Compound & Space group & Case & Method & Remark & Result & expt. \\
\hline
HfTi3CN3 & Amm2 & - & GGA-PBEsol & - & formation enthalpy -1.72 eV per atom & - \\
ordered In0.5Ga0.5N & Cm & - & r²SCAN & without LO-TO splitting & maximum zone-center phonon frequency (no LO-TO splitting) 683 cm⁻¹ & - \\
rutile tin dioxide & P42/mnm & - & LDA & - & density 7.017 g/cm^3; mean NN distance 2.046 angstrom; unit cell dimension a 4.726 angstrom; lattice constant c 3.194 angstrom; mean bond length between the Sn site and its 6 nearest neighbours 2.053 angstrom & density = 7 g/cm³ (288 to 298 K), a = 4.74, c = 3.187 Å (powder, room-temperature XRD) \\
Cd2MnO4 & Fmmm & at p = 7.5 GPa & r²SCAN & - & computed band gap 0.81 eV & - \\
K2Na3Ag3Se4 & Cm & - & GGA-PBE & doubtful & hole effective mass mh* harmonically averaged over directions 0.846 mₑ & - \\
PbAlGeH & P3m1 & -1.5% [0001] uniaxial strain & GGA-PBEsol & - & atomic volume 18.2 A^3/atom & - \\
CuRu3 & R-3m & on the lattice of CuAl3 & rSCAN & - & computed band gap 0.00 eV & - \\
BaCaTi2O6 & Imm2 & under biaxial strain of +2% in the (100) plane & GGA-PBEsol & - & computed band gap 2.33 eV & - \\
TiCrC2 & P4/mmm & - & GGA-PBEsol & doubtful & elastic modulus C13 140.1 GPa; elastic modulus C33 632.4 GPa; elastic modulus C44 182.8 GPa; νH 0.235; polycrystalline longitudinal sound velocity 9.900 km/s; transverse wave speed cT in a polycrystalline solid 5.824 km/s & - \\
WGe2 (tungsten digermanide) & I4/mmm & - & GGA-PBEsol & - & DOS within ~0.2 eV of EF 0.284 states/eV per atom; average band velocity magnitude at EF 4.648 10⁵ m/s & - \\
LiPS3 & C2/m & +1% [010] uniaxial strain & SevenNet-l3i5+D3(BJ) (machine-learned potential) & - & strain energy per atom 0.172 meV/atom; axial stress under uniaxial loading (tensile positive) 0.285 GPa & - \\
Sm6Ni16P7 & Fm-3m & - & GGA-PBE & - & atomic volume 14.0 A^3/atom & - \\
NiAs-type MnSb & P63/mmc & spins alternating (10-10) planes & MS2 & doubtful: it includes the strain energy of another functional's geometry & energy relative to the FM-initialized state 55.55 meV per Mn atom & - \\
Hf3SnO8 & P-1 & - & MACE-MPA-0 (machine-learned potential) & - & atomic volume 14.2 A^3/atom & - \\
quartz-type germanium dioxide & - & under biaxial strain of +1.2% in the (0001) plane & GGA-PBE & without LO-TO splitting & maximum zone-center phonon frequency (no LO-TO splitting) 884 cm⁻¹ & unstrained GeO2 (P3121): highest zone-centre phonon = 960 cm⁻¹ (Raman) \\
TaW5N6 & Pm & - & PET-OMat-S (machine-learned potential) & without LO-TO splitting & maximum zone-center phonon frequency (no LO-TO splitting) 586 cm⁻¹ & - \\
NaHg2 & Fd-3m & at p = 2.5 GPa & GGA-PBEsol & - & unit cell dimension a 8.271 angstrom; density 9.958 g/cm^3; mean NN distance 3.093 angstrom; mean bond length between the Hg site and its 6 nearest neighbours 2.924 angstrom & NaHg2 (modified AlB2 type, P6/mmm) at ambient pressure: density = 9.94 g/cm³ \\
Ge2InSbTe5 & P3m1 & -0.5% [11-20] uniaxial strain & rev-vdW-DF2 & - & computed band gap 0.00 eV & - \\
alpha-quartz SiO2 & P3121 & -3% biaxial strain in the (0001) plane & Vashishta (force field) & - & strain energy per atom 5.579 meV/atom; average in-plane stress (tensile positive) -2.479 GPa & - \\
PbMg2SeTe2 & Imm2 & +2% uniaxial strain along [010], other dimensions held & SCAN & - & strain energy per atom 2.149 meV/atom; axial stress under uniaxial loading (tensile positive) 1.007 GPa & - \\
ordered HgS0.5Se0.5 & Cm & under biaxial strain of -1.2% in the (001) plane & GGA-PBEsol & - & atomic volume 27.0 A^3/atom & - \\
zinc-blende HgSe & F-43m & - & r²SCAN & without LO-TO splitting & maximum zone-center phonon frequency (no LO-TO splitting) 116 cm⁻¹ & highest zone-centre phonon = 132 cm⁻¹ (far-infrared reflectivity) \\
LiPtGa2 & Fm-3m & - & GGA-PBE & - & DOS within ~0.2 eV of EF 0.228 states/eV per atom; average band velocity magnitude at EF 10.81 10⁵ m/s & - \\
zinc blende gallium bismuthide & - & at p = 4 GPa & GGA-PBE & doubtful & DOS within ~0.2 eV of EF 0.089 states/eV per atom & - \\
Ag7In3 & P3m1 & -0.8% [0001] uniaxial strain & LDA (VWN) & - & DOS within ~0.2 eV of EF 0.352 states/eV per atom & - \\
CoRu2Ni & P3m1 & - & PET-OMat-S (machine-learned potential) & - & elastic modulus C44 97.17 GPa; νH 0.283; polycrystalline longitudinal sound velocity 6.024 km/s; transverse wave speed cT in a polycrystalline solid 3.312 km/s; ΘD (elastic) 473.3 K & - \\
Ca2SnSb & Amm2 & (010) biaxial strain, ε∥ = +2.4%, ε⊥ = 0 & revTPSS & - & DOS within ~0.2 eV of EF 0.587 states/eV per atom; average band velocity magnitude at EF 4.898 10⁵ m/s & - \\
ScTiN2 & Pmmn & -1% [010] uniaxial strain & GGA-PBE & - & atomic volume 10.4 A^3/atom & - \\
ice VIII (water) & - & under biaxial strain of -0.5% in the (001) plane & PBE+D3(BJ) & without LO-TO splitting & maximum zone-center phonon frequency (no LO-TO splitting) 3443 cm⁻¹ & unstrained H2O (I41/amd): highest zone-centre phonon = 3477 cm⁻¹ (powder, 100 K, Raman scattering) \\
Ga3Te4 & Fd-3m & - & PET-MAD-S 1.6 (machine-learned potential) & without LO-TO splitting & maximum zone-center phonon frequency (no LO-TO splitting) 177 cm⁻¹ & - \\
KCl (potassium chloride) & - & - & r²SCAN & - & atomic volume 30.7 A^3/atom & volume = 31.15 Å³/atom (diffraction) \\
MnFeCoNi5 & Pmm2 & - & r²SCAN & - & DOS within ~0.2 eV of EF 0.442 states/eV per atom; DOS spin polarization near EF -34.64 %; largest local spin magnetic moment μ_spin 3.521 Bohr magnetons & - \\